DFT results

Experiment gives V0.2Nb0.8 (alloy, Im-3m) an electron–phonon coupling constant of 0.688 (by McMillan's formula, McMillan formula with mu*=0.13). When Nb4V [R-3m, rhombohedral] is calculated with r²SCAN, the ρph(300 K) in the ab plane is 40.54 μΩ·cm, the c-axis electron-phonon resistivity at 300 K is 35.91 μΩ·cm, the λe-ph is 1.758 and the mean free path of electrons at 300 K is 1.581 nm.